| compound | symmetry | case | theory | result | measured |
|---|---|---|---|---|---|
| hexagonal ScWC2 | No. 194 | - | DFT (r2SCAN) | average volume per atom 11 Å³ per atom | - |
| rhombohedral Li4BeN2 | No. 166 | - | DFT (r2SCAN) | D_calc 1.66 g/cc; decomposition energy (negative if stable) -14 meV per atom; cohesive energy (E_coh) 3.51 eV per atom | - |
| La4Pt3As2Te2 | Imm2 | - | DFT (PBE) | average volume per atom 26 Å³ per atom | - |
| trigonal Mn4Fe3Rh2 | No. 164 | - | DFT (r2SCAN) | computed band gap 0.0 eV | - |
| La2CrO2Br4 | P21/m | - | r²SCAN+U | D_calc 4.77 g/cc; decomposition energy (negative if stable) 53 meV per atom | - |
| trigonal TaNi3Al2 | No. 164 | - | DFT (r2SCAN) | ΔEf -0.5 eV per atom | - |
| monoclinic Rb2CuMnCl6 | No. 5 | - | r²SCAN+U+rVV10 | total magnetic moment per atom 0.0 μB/atom | - |
| cubic BiScF6 | No. 225 | - | DFT (PBE) | D_calc 3.79 g/cc; cohesive energy (E_coh) 4.88 eV per atom | - |
| HfOs2 Laves phase | - | - | DFT (PBE) | modulus of elasticity in shear 93.5 GPa; Young's modulus 252 GPa | - |
| orthorhombic Zr6Ta4N5 | No. 38 | - | DFT (r2SCAN) | D_calc 10.13 g/cc; cohesive energy (E_coh) 7.28 eV per atom; density of states at the Fermi energy 0.462 per eV per atom | - |
| orthorhombic Na2RhH7 | No. 63 | - | DFT (r2SCAN) | computed band gap 3.4 eV | - |
| B2 ScCu | No. 221 | compare: mixture | DFT (LDA) | LDA equilibrium volume 15.87 Å³ per atom; formation energy in the local density approximation -0.278 eV per atom | volume = 17.26 Å³/atom (diffraction) |